| crystal | space group | experimental value | theory | remark | result |
|---|---|---|---|---|---|
| Cr23C6 | Fm-3m | - | BEEF-vdW | - | μ_spin(Cr) 0.00 μ_B |
| B2 YRh | No. 221 | - | LAK | - | magnetic moment per atom 0.0 μB/atom |
| fluorite CdF2 | - | bulk modulus 105.4 GPa (adiabatic) | r2SCANh | - | bulk modulus K 115 GPa |
| tetragonal MnSn2 | No. 140 | ordered moment 2.36 μB (CuAl2 (C16) type, for Mn, 77 K, neutron diffraction) | vdW-DF3-opt2 | - | μ_spin(Mn) 2.41 μ_B |
| alpha-Fe2O3 | R-3c | C33 299.2 GPa (single crystal, 298 K, ultrasonic), C44 85 GPa (hematite, single crystal), C66 93.5 GPa (hematite, single crystal) | RPBE | - | elastic stiffness coefficient c33 245 GPa; elastic stiffness coefficient c44 53.4 GPa; elastic stiffness coefficient c66 69.1 GPa |
| monazite NdPO4 | - | static permittivity 10.3 (ceramic, microwave frequency) | DFT (LDA) | - | ε(0) 11 |
| Cs2MgSn3Se8 | P212121 | volume 33.29 Å³/atom (293 K, diffraction) | DFT-HSE06 | it relaxed far from the starting structure | V/N 37 Å³ per atom |
| cubic CeB6 | No. 221 | Debye temperature 381 K (298 K, from elastic constants) | vdW-DF-cx | - | longitudinal wave velocity v_l 8.26 km/s; transverse sound speed c_T 4.96 km/s; Debye temperature θ_D 732 K |
| orthorhombic YFeO3 | - | - | B3LYP | the highest of several in any direction | zone-centre longitudinal optic mode frequency 641 cm⁻¹ |
| Fe3Al2Si3O12 garnet | - | a = 11.526 Å (almandine) | DFT-PBEsol | - | cell parameter a 11.485 angstrom |
| K2Mo2O7 | P-1 | static permittivity 7.5 (ceramic, microwave, conventionally sintered) | B3LYP | - | ε(0) 12 |
| LuNi2B2C | I4/mmm | - | r2SCAN+D4 | - | magnetic moment per atom 0.0 μB/atom |